At the r²SCAN+U level, Be$_2$NiAl$_2$GeO$_8$ in #14 shows a calculated energy gap of 4.16 eV.
At the r²SCAN+rVV10 level, Pb$_7$Hf$_3$O$_{20}$ in #65 shows a calculated smallest valence-to-conduction band separation at the same k-point of 0.90 eV.
According to r²SCAN+rVV10, BaY$_2$Hf$_4$S$_{12}$ in #12 (element: S) has an energy to create one sulfur vacancy on a crystal facet of 4.47 eV.
At the the study of a defect (r²SCAN, against HSE06's band edges) level, the H$_\text{i}$ defect in LiGaZrSn$_2$Ta$_2$O$_{13}$ in #20 shows an E$_{form}$ (mid-gap Fermi level, growth conditions favoring the defect) of -0.88 eV.
According to r²SCANh, Al15Sn8O28(PO4) in P1 has a formation energy of -2.59 eV/atom.
According to r2SCAN meta-GGA, TaMoS3 in P6322 has a modulus of rigidity of 85 GPa and an elastic modulus (E) of 207 GPa.
According to r²SCAN+rVV10, the (010) face of lanthanum borate (LaBO$_3$) in #15 has an ionisation potential from a semi-local functional of 6.36 eV and an EA (semi-local DFT) of 1.06 eV.
At the revTPSS level, NbMo$_3$B$_5$ in #63 shows a formation energy of -0.66 eV/atom.
At the r2SCAN meta-GGA level, Ru$_3$B in #162 shows a volume of 12.2 Å^3/atom.
At the r²SCAN+rVV10 level, the (01-1) surface of Hf2Zr4SiBr12 in P-1 shows a surface energy σ of 0.30 J/m2.
According to r²SCAN+rVV10, TlSr$_2$Cl$_5$ in #14 has a volumetric mass density of 4.24 g/cm³, a decomposition energy ΔE$_d$ (compound minus competing phases) of -9 meV atom⁻¹ and an atomization energy per atom of 4.11 eV/atom.
At the PBE0 level, Li7AlNb2O10 in P-1 shows a calculated smallest valence-to-conduction band separation at the same k-point of 6.34 eV, a calculated band gap in the presence of spin-orbit coupling of 6.28 eV, a volumetric mass density of 3.96 g/cm³ and a decomposition energy ΔE$_d$ (compound minus competing phases) of 20 meV atom⁻¹.
At the G₀W₀@r²SCAN (with r²SCAN's spin-orbit coupling added) level, MgBeTe$_2$ in #122 shows a calculated E$_g$^dir (G0W0+SOC) of 3.27 eV and a calculated offset of the smallest direct gap above the band gap in G0W0 with SOC of 0.00 eV.
According to r²SCAN+rVV10, In$_2$Ga$_3$AlAs$_6$ in #4 has a volumetric mass density of 5.22 g/cm³, a decomposition energy ΔE$_d$ (compound minus competing phases) of 14 meV atom⁻¹ and an atomization energy per atom of 3.47 eV/atom.
At the r2SCAN meta-GGA level, MnFe3Al2 in Cmmm shows a volumetric mass density of 6.04 g/cm³, a decomposition energy ΔE$_d$ (compound minus competing phases) of 66 meV atom⁻¹, an atomization energy per atom of 4.23 eV/atom and a DOS at E$_F$ of 0.47 per eV per atom.
According to r²SCAN+rVV10, Cd$_2$ZnBeS$_4$ in #82 has a modulus of rigidity of 29 GPa and an elastic modulus (E) of 77 GPa.
According to HSE06 hybrid DFT, BeAlVO4 in Pnma has a calculated smallest valence-to-conduction band separation at the same k-point of 3.17 eV.
At the r²SCAN+rVV10 level, Bi$_3$Se$_4$ in #166 shows a total magnetic moment per atom of 0.00 μB per atom.
According to r²SCAN+rVV10, the (110) surface of LiPtPb in F-43m has a workfunction of 3.92 eV.
At the r2SCAN meta-GGA level, the neutral V$_\text{Y}$ defect in Y$_2$NiOs$_3$Si$_4$ in #115 shows a change in total cell magnetization due to one vacancy of 0.00 μ_B.
At the HSE06 hybrid DFT level, K$_3$AuO$_2$ in #92 shows a calculated smallest valence-to-conduction band separation at the same k-point of 3.54 eV and a calculated band gap in the presence of spin-orbit coupling of 3.45 eV.
According to r²SCAN+rVV10, from the Fermi surface, Ta$_{32}$Se$_5$S$_8$ in #12 has a directionally averaged Drude plasma energy of 2.29 eV.
According to r²SCAN+U, Li$_3$Mg$_2$Cr$_3$Si$_4$O$_{16}$ in #12 (remark: the magnetic order is undecided) has a site magnetic moment (max.) of 2.43 μ_B, a saturation magnetic polarisation J$_s$ of 0.14 T and a FM stabilisation energy against the most favourable competing order of -68 meV per magnetic atom.
According to HSE06 hybrid DFT, GaZrF$_7$ in #4 has a calculated smallest valence-to-conduction band separation at the same k-point of 8.32 eV.
At the r2SCAN meta-GGA level, the (110) surface of CrNb4S4 in I4/m shows a surface energy σ of 0.82 J/m2.
In experiments on IrTe2 (C2/m), the band gap is 0 eV (a metal, no gap). At the r2SCAN meta-GGA level, IrTe2 in Pa-3 shows a calculated energy gap of 0.00 eV.
At the RPBE level, the (100) surface of B20 MnSi in P213 (slab: large) shows a carbon adsorption energy calculated with the RPBE functional of 2.48 eV, an oxygen adsorption energy calculated with the RPBE functional of -0.44 eV and a carbon adsorption energy minus oxygen adsorption energy calculated with the RPBE functional of 2.92 eV.
According to r2SCAN meta-GGA, Tb2Pd2Pb in P4/mbm has a bulk modulus B of 91 GPa.
At the r2SCAN meta-GGA level, the PdSn(10$\bar{1}$0) surface in #194 shows a workfunction of 4.28 eV.
At the DFT-LDA level, the Ni$_5$AlP(001) surface in #123 (spin-restricted) shows a workfunction of 5.48 eV.
Measurements on DyTiFe11 (ThMn12 type, I4/mmm) find a saturation moment per atom of 0.746 μB (4.2 K). At the r2SCAN meta-GGA level, ThMn12-type DyTiFe$_{11}$ in #44 (remark: 4f moments left out) shows a total magnetic moment per atom of 1.96 μB per atom.
At the r2SCAN meta-GGA level, OsIr in #51 shows a bulk modulus B of 406 GPa.